DFT results

r²SCAN predicts that layered perovskite distrontium iridium tetroxide has a B_0 of 142 GPa. When Sr2IrO4 (I41/acd) is measured, the bulk modulus is 162 GPa (20 K, synchrotron powder XRD in a diamond anvil cell with helium). r²SCAN+U predicts that Li3Mn(CO3)2(O2) in P-1 has a B_0 of 50 GPa. r²SCAN gives orthorhombic Zn2VN3 in Cmc21 a B_0 of 171 GPa. r²SCAN gives tetragonal WBeB in I41md a B_0 of 285 GPa. r²SCAN gives Ti3GaC in Cmcm a B_0 of 157 GPa. r²SCAN predicts that hexagonal ZrTiMn4 in P63mc has a B_0 of 83 GPa. r²SCAN predicts that tetragonal FeCu in P4/mmm has a B_0 of 163 GPa. GGA-PBEsol predicts that hexagonal Ti6Mn9Ga2Si in P6322 has a B_0 of 213 GPa. r²SCAN+U+rVV10 gives rhombohedral CuZnVO4 in R3 a B_0 of 97 GPa. r²SCAN+U gives trigonal Cu2FeAlO4 in P-3m1 a B_0 of 170 GPa. r²SCAN predicts that orthorhombic Nb3Mn6GaGe2 in Immm has a B_0 of 121 GPa. r²SCAN gives tetragonal MnAlB4 in I-4m2 a B_0 of 176 GPa.